Computed values

According to r2SCAN+rVV10, FeMnSe3Sn [P4/nmm] has a maximum local moment m_max of 3.94 μB, a magnetization of 0.00 T and an energy of the lowest non-ferromagnetic order relative to the ferromagnetic state of -300 meV per magnetic atom.
At the r2SCAN+rVV10 level, NaHgAs [Pnma] shows a G of 17 GPa and a Young modulus of 46 GPa.
At the r2SCAN level, As4Co3CrGa4O12Sr8 [P-42m] shows a maximum local moment m_max of 2.44 μB, a magnetization of 0.00 T and an unsigned degree of spin polarisation at E_F of 0.00 %.
At the r2SCAN+U level, Ba3Ni2O9Se [R3m] shows a density of 6.28 g/cm³.
At the r2SCAN level, CuSnTi2 [Ama2] shows a maximum local moment m_max of 0.94 μB, a magnetization of 0.00 T, an unsigned degree of spin polarisation at E_F of 0.00 % and an energy of the lowest non-ferromagnetic order relative to the ferromagnetic state of -29 meV per magnetic atom.
At the r2SCAN+U level, Mg5V3O8 [Amm2] shows a compression modulus of 174 GPa.
According to r2SCAN+DMFT at 600 K with a fixed double counting, paramagnetic, Cu5Pt6Ti [Cmmm] has a DMFT gap in the paramagnetic phase of 0.0 eV, a DMFT mass renormalization of 1.00, a Sommerfeld parameter γ per f.u. in dynamical mean-field theory (DMFT) of 10.0 mJ/(mol K²), a maximum DMFT instantaneous local moment √⟨m_z²⟩ of 1.51 μB and a largest long-time local moment (z component, paramagnetic DMFT) of 0.00 μB.
According to r2SCAN, BaMo2N4 [Cmc21] (without spin polarization) has a formation energy per atom of -0.60 eV atom⁻¹.
According to HSE06 with independent particles, at long wavelengths, zinc pyrovanadate [P-1] (wavelength: 589) has an independent-particle refractive index n(λ → ∞) from the HSE06 band structure of 2.08 and a static-limit birefringence Δn(0) at the HSE06 independent-particle level of 0.121.
At the r2SCAN+rVV10 level, (H3O)Ru3O6(SO4)2 [R3m] shows a compression modulus of 54 GPa.
At the r2SCAN level, N4Si2Ti [Pnma] shows a computed minimum direct energy gap of 2.50 eV.
At the r2SCAN+rVV10 level, MnS6SiW [I222] shows a formation energy per atom of -0.64 eV atom⁻¹.
At the r2SCAN level, Ca3MnC [Pmmm] shows a G of 23 GPa and a Young modulus of 55 GPa.
At the r2SCAN level, F6NiSr [P42/mcm] shows a mean atomic volume of 13.1 Å3/atom. Experiment gives F6NiSr (R-3m) a volume of 12.02 Å³/atom (diffraction).
According to r2SCAN with spin-orbit coupling in second variation, Fe3Ge [Immm] has a r2SCAN m_orb at the site with the largest local moment of 0.054 μB.
At the r2SCAN level, GaInO [P21/c] shows a density of 5.78 g/cm³, a cohesive energy per atom of 3.87 eV atom⁻¹ and a density of states at the Fermi level of 0.08 per eV per atom.
According to r2SCAN, H13Sr2Th4 [P4mm] has a density of 7.39 g/cm³, an energy above the convex hull of competing phases of 52 meV per atom, a cohesive energy per atom of 3.58 eV atom⁻¹ and a density of states at the Fermi level of 0.29 per eV per atom.
At the r2SCAN level, Fe2HNi4 [Cmmm] shows a density of 8.48 g/cm³, an energy above the convex hull of competing phases of 44 meV per atom, a cohesive energy per atom of 4.39 eV atom⁻¹ and a density of states at the Fermi level of 0.59 per eV per atom.
At the r2SCAN level, Li2MgCdHfO5 [Cm] shows a formation energy per atom of -2.60 eV atom⁻¹.
According to diffusion Monte Carlo on cohesion (with LDA's fixed nodes), Al2As4Sr3 [C2/c] has a DMC cohesive energy of 3.76 eV atom⁻¹.
At the r2SCAN level, NbO2TlY [P3] shows a formation energy per atom of -2.20 eV atom⁻¹.
At the r2SCAN+rVV10 level, α-AgCuO4P shows a formation energy per atom of -1.53 eV atom⁻¹.
According to r2SCAN+U, In3NiO6 [P-1] has a computed minimum direct energy gap of 0.76 eV.
According to r2SCAN, the Co2FeRh2 (211) surface [P4/m] has a surface energy of 2.08 J/m2.